crystal & space group & case & functional & remark & result & experiment \\
\hline
BaPdLiGa & R3m & - & r2SCAN & - & Debye temperature (elastic) 176.3 K & - \\
alpha-Hg2MoO4 & C2/c & - & r2SCAN & - & enthalpy of formation -1.40 eV/atom & - \\
TiNiGe & P-6m2 & - & r2SCAN & - & theoretical density 7.260 g/cm³; mean nearest-neighbour (NN) spacing 2.469 Å; cell length a 4.036 Å; cell length c 2.906 Å; avg. NN distance at the Ni site (3 neighbors) 2.330 Å & TiNiGe (NiTiSi type, Pnma): density 7.11 g/cm³ (293 K, X-ray density, X-ray diffraction) \\
PbCoFe14 & Cmmm, orthorhombic & - & PBEsol & - & electronic density of states near the Fermi level (within about 0.4 eV) 0.912 states/eV per atom; degree of spin polarisation around EF -3.87 %; maximum site-projected spin moment 2.377 Bohr magnetons & - \\
87R-SiC & R3m, rhombohedral & +1.2% biaxial strain in the (11-20) plane & HSE06 & - & cell length a 3.098 Å; cell length c 221.3 Å; theoretical density 3.174 g/cm³; mean nearest-neighbour (NN) spacing 1.889 Å; minimum first-shell distance around C 1.888 Å; maximum first-shell C–neighbour separation r_max 1.910 Å & unstrained SiC (84R, R3m): a = 3.08, c = 211.4 Å; unstrained SiC (phase not stated): density 3.217 g/cm³ (298 K) \\
Ga2Mn2Y2B & C2/m, monoclinic & +0.5% biaxial strain in the (100) plane & HISS & doubtful: it relaxed to a cell whose proportions differ from the given one's by over 8% & electronic density of states near the Fermi level (within about 0.2 eV) 0.254 states/eV per atom; energy difference ΔE with respect to the unstrained lattice 0.456 meV atom⁻¹; average in-plane normal stress (+ tensile, − compressive) 0.918 GPa & - \\
LiLuNiGe & F-43m & - & HSEsol & - & atomic volume 14.4 A^3/atom & - \\
InPd5Zr4 & P4/mmm, tetragonal & +2% uniaxial strain along [110] & HSE06 & - & atomic volume 18.6 A^3/atom & - \\
Ti6AlInN2 & P4/mmm & - & PBEsol & - & atomic volume 14.0 A^3/atom & - \\
Cr4Ge2CN & P-3m1, trigonal & spins alternating (11-20) planes & v2-sregTM & - & calculated electronic band gap 0.00 eV & - \\
CoFe2Ge & F-43m, cubic & +2% biaxial strain in the (110) plane & PBEsol & - & net spin moment 1.26 μB per atom & unstrained CoFe2Ge (F-43m): saturation moment per atom 1.25 μB (polycrystal, 5 K, SQUID magnetometry at 5 T) \\
Cs2CdF4 & I4/mmm & on the lattice of Cs2MnF4 & HSEsol & - & bulk modulus K 59 GPa & - \\
B11 AuTi & - & -0.8% uniaxial strain along [001] & r2SCAN & - & cell length a 3.338 Å; cell length c 6.042 Å; theoretical density 12.08 g/cm³; mean nearest-neighbour (NN) spacing 2.722 Å; minimum first-shell distance around Au 2.722 Å; maximum first-shell Au–neighbour separation r_max 3.338 Å & unstrained AuTi (P4/nmm): a = 3.335, c = 6.028 Å \\
CaIrPd & Imma & - & BLYP & - & enthalpy of formation -0.70 eV/atom & - \\
HgKRbTe & F-43m, cubic & - & PBEsol & - & enthalpy of formation -0.72 eV/atom & - \\
NiCo10Fe & Pmm2, orthorhombic & at 10 GPa & PBEsol & - & cell length a 2.427 Å; b-axis lattice constant 11.82 Å; cell length c 4.204 Å; theoretical density 9.694 g/cm³; mean nearest-neighbour (NN) spacing 2.405 Å; minimum first-shell distance around Co 2.397 Å & - \\
ZrMnY2S6 & R3, rhombohedral & spins parallel & PBEsol+SOC & - & maximum site-projected spin moment 4.156 Bohr magnetons; largest magnitude of the atomic orbital moment μL 0.004 Bohr magnetons & - \\
Ca3PbO4 & Pm-3m, cubic & - & r2SCAN & - & atomic volume 15.0 A^3/atom & - \\
CdSc2O4 & Fd-3m & at 4 GPa & G0W0+BSE & - & refractive index at λ = 589 nm from the Bethe–Salpeter equation 2.102 & - \\
Pt5YAs & P4/mmm, tetragonal & - & OFR2 & - & atomic volume 16.8 A^3/atom & - \\
SnMg2Si2O8 & C2/m, monoclinic & - & B3LYP & - & calculated electronic band gap 5.83 eV & - \\
WLi2F6 & P-31m, trigonal & P-31m order with 33% unlike pairs & r2SCAN & - & atomic volume 10.7 A^3/atom & - \\
NiWSc & Imma, orthorhombic & - & MACE-MPA-0 (machine-learned potential) & - & atomic volume 16.3 A^3/atom & - \\
Zr3GeN & Cmcm & - & HSE06 & - & electronic density of states near the Fermi level (within about 0.2 eV) 0.364 states/eV per atom; Hill shear modulus 102.9 GPa; Hill Young's modulus EH 257.2 GPa; Poisson's ratio from the Hill-averaged bulk and shear moduli 0.250; speed of sound (longitudinal, polycrystalline) 6.559 km/s; isotropic aggregate VS 3.789 km/s & - \\
Heusler GaCo2V & - & - & PBEsol & - & theoretical density 8.628 g/cm³; mean nearest-neighbour (NN) spacing 2.461 Å; cell length a 5.684 Å; avg. NN distance at the Ga site (8 neighbors) 2.461 Å & a = 5.782 Å (diffraction) \\
FeIrLaB2 & I-4m2, tetragonal & - & RPA@PBEsol & doubtful: it includes the strain energy of another functional's geometry & enthalpy of formation -0.47 eV/atom & - \\
Pd3Ni3Ta2Mg4 & P4/mmm, tetragonal & - & HSE06 & - & electronic density of states near the Fermi level (within about 0.4 eV) 0.377 states/eV per atom & - \\
C2HCl5 & Pnma, orthorhombic & at 1.5 GPa & r2SCAN+D3(BJ) & - & atomic volume 19.0 A^3/atom & - \\
MnCdSSe & Pmm2, orthorhombic & on the lattice of CdZnSSe & r2SCAN & - & maximum site-projected spin moment 4.299 Bohr magnetons & - \\
Au2Ni7 & P-31m, trigonal & - & PBEsol & - & cell length a 4.497 Å; cell length c 6.188 Å; theoretical density 12.33 g/cm³; mean nearest-neighbour (NN) spacing 2.461 Å & - \\
Heusler MnCo2Si & Fm-3m & +1.6% biaxial strain in the (001) plane & LDA & - & net spin moment 1.25 μB per atom & unstrained MnCo2Si (L2_1 full Heusler, Fm-3m): saturation moment per atom 1.268 μB (4 K, neutron diffraction) \\
Cs2Na2NiPdSe4 & Pmm2 & - & BLYP & doubtful: it includes the strain energy of another functional's geometry & enthalpy of formation -0.82 eV/atom & - \\